Zr$_{3}$HfC$_{4}$ [C2/m], (010) plane strained biaxially by +1.5% by SevenNet-l3i5 (machine-learned potential) -> cell volume per atom 13 Å³ per atom
FeCl2 [P42/mnm], -1.6% biaxial strain in the (001) plane by GGA-PBE (remark: not the ground state) -> cell volume per atom 21 Å³ per atom; vs observed: unstrained FeCl2 (R-3m): volume 21.91 Å³/atom (diffraction)
GdNi5 [P6/mmm] by GGA-PBEsol -> cell volume per atom 13 Å³ per atom; vs observed: volume 13.79 Å³/atom (diffraction)
CoFe$_{3}$ [R-3m], under uniaxial strain of +1% in the [11-20] direction by GGA-PBE -> cell volume per atom 11 Å³ per atom
Al$_{2}$Zn$_{2}$O$_{5}$ [P6$_{3}$/mmc], under 8 GPa by PET-OMat-S (machine-learned potential) -> cell volume per atom 10 Å³ per atom
W2Mo2S7Se [Pm] by GFN1-xTB (tight binding) (remark: doubtful: it relaxed to a cell whose proportions differ from the given one's by over 8%) -> cell volume per atom 18 Å³ per atom
CoPdSe$_{2}$ [R-3m], (0001) plane strained biaxially by -2.4% by GGA-PBEsol -> cell volume per atom 17 Å³ per atom
Pb$_{3}$Si$_{5}$ [Pmm2], under uniaxial strain of +0.5% in the [100] direction by GGA-PBEsol -> cell volume per atom 27 Å³ per atom